Simulation summary

With PBEsol, we obtain for wurtzite CdS (space group P63mc) (-1% biaxial strain in the (10-10) plane) a computed band gap of 1.09 eV. When unstrained CdS (greenockite, P63mc) is measured, the band gap is 2.4 eV.

With PBE+D3(BJ), we obtain for LiInNCl (space group R3m) a V/N of 15.4 Å³ per atom.

With RPBE, we obtain for ordered W0.5Mo0.5Co3 (space group No. 187) (remark: doubtful: it includes the strain energy of another functional's geometry) a formation enthalpy of -0.01 eV per atom.

Calculations on Fe2Co4PbSi (space group No. 166) (+0.5% (0001) biaxial strain) with PBEsol yield a magnetization M of 1.19 μB per atom.

Calculations on TiSiC2 (space group R3m) with PET-OMat-S (machine-learned potential) yield a bulk modulus B0 of 172 GPa.

With PET-OMAD-S (machine-learned potential), we obtain for a 2D slab of InSbSeTe2 a formation enthalpy of -0.24 eV per atom.

With PBE, we obtain for Fe4Co3Pd (space group No. 123) a V/N of 12.1 Å³ per atom.

With r2SCAN+D3(BJ), we obtain for ThPt2Ge2 (space group No. 129) (under biaxial strain of +2% in the (001) plane, other dimensions fixed) a mean density of states in a window of roughly ±0.2 eV centred on EF of 0.374 states/eV per atom, a ΔE vs. the undeformed cell of 15.46 meV per atom and a direction-averaged in-plane stress σip (positive for tension) of 6.231 GPa.

Calculations on RuPtAgAl (space group No. 216) with PBEsol yield a mean density of states in a window of roughly ±0.4 eV centred on EF of 0.863 states/eV per atom.

Calculations on Ge3C (space group No. 11) with GFN1-xTB (tight binding) yield a V/N of 18.6 Å³ per atom.

Calculations on NbMoN2 (space group No. 166) with PBE yield a mean density of states in a window of roughly ±0.2 eV centred on EF of 0.639 states/eV per atom and a mean carrier speed at the Fermi energy of 5.617 10⁵ m/s.

Calculations on MnZn4 (space group Im-3m) (+2% uniaxial strain along [001]) with PBEsol (remark: not the ground state; doubtful) yield a mean density of states in a window of roughly ±0.4 eV centred on EF of 0.755 states/eV per atom and a spin polarization near the Fermi level of -14.60 %.

With PBE, we obtain for Au3Cu (space group Pm-3m) (+0.5% biaxial strain in the (001) plane) a V/N of 16.6 Å³ per atom. As measured, unstrained Au3Cu (Pm-3m) has a volume of 17.07 Å³/atom (diffraction).

With r²SCAN, we obtain for KTi2CP (space group No. 99) (-2.25% (110) biaxial strain) (remark: without LO-TO splitting) a highest Γ-point phonon frequency of 600 cm-1.

With PBE+U, we obtain for Sr3V2IrO9 (space group No. 15) a computed gap between occupied and unoccupied bands at the sampled k-points (may overestimate the band gap, reported as 0 below 0.1 eV) of 0.00 eV.

With HSE06@PBE, we obtain for BAl2N3 (space group No. 156) (at 3 GPa) a computed band gap of 4.34 eV.

Calculations on NaLiTaNbO6 (space group R3) with LDA yield an a-axis length of 5.271 Å, a c of 13.66 Å, a theoretical density of 6.058 g/cm³ and a mean NN distance of 1.961 Å.

With HSE06@PBE, we obtain for In3AlP4 (space group Cm) a computed Eg (direct) of 1.809 eV. In experiments on In3AlP4 (alloy, P63mc), the band gap is 2.05 eV (nanostructure, 300 K, cathodoluminescence).

Calculations on Pt3PdGeSi3 (space group Pm) with LAK (remark: doubtful: it includes the strain energy of another functional's geometry) yield a formation enthalpy of -0.46 eV per atom.

With PBE+D3(BJ), we obtain for TaMoAs2I2 (space group No. 8) (-2% axial strain in the [010] direction) a V/N of 22.1 Å³ per atom.

With r²SCAN, we obtain for Ca2ZnO3 (space group No. 187) a formation enthalpy of -2.53 eV per atom.

With SevenNet-l3i5 (machine-learned potential), we obtain for Zr2N2O (space group No. 139) (remark: without LO-TO splitting) a highest Γ-point phonon frequency of 727 cm-1.

With PBEsol, we obtain for Ga3Al2Sb3Bi2 (space group R3m) a formation enthalpy of -0.02 eV per atom.

With PBE+U, we obtain for EuNi2Ge4 (space group No. 70) a magnetization M of 1.01 μB per atom.

Calculations on Ba2LaMn3O7 (space group Pmmm) with PBE+U yield a V/N of 15.3 Å³ per atom.

With PBE, we obtain for BC8 silicon (+3% (001) biaxial strain) a lowest zone-center optical phonon frequency (negative if imaginary) of 157.6 cm-1.

Calculations on Ag2CoSnO4 (space group C2/m) (spins alternating (001) planes) with PW91+U (remark: doubtful: it includes the strain energy of another functional's geometry) yield an energy relative to the ferromagnetically initialized state of -4.03 meV per Co atom.

Calculations on ordered Ge1.5Si1.5N4 (space group No. 6) with PBE yield an a-axis length of 7.875 Å, a b-axis lattice constant of 3.014 Å, a c of 7.881 Å, a theoretical density of 4.229 g/cm³, a mean NN distance of 1.772 Å and a lattice parameter β (conventional cell) of 119.6 degrees.

With LDA, we obtain for a 2D slab of ordered ZrS1.5Se0.5 a computed band gap of 0.63 eV.

With LDA, we obtain for ZnSe2 (zinc diselenide) (space group No. 194) a V/N of 20.2 Å³ per atom.

Calculations on MgCd3SSe3 (space group No. 160) with PBEsol yield a mh* (harmonic average over directions) of 0.258 mₑ.

With vdW-DF2, we obtain for PtNiSi (space group No. 216) (-1.5% (110) biaxial strain) a mean density of states in a window of roughly ±0.2 eV centred on EF of 0.485 states/eV per atom and a mean carrier speed at the Fermi energy of 5.880 10⁵ m/s.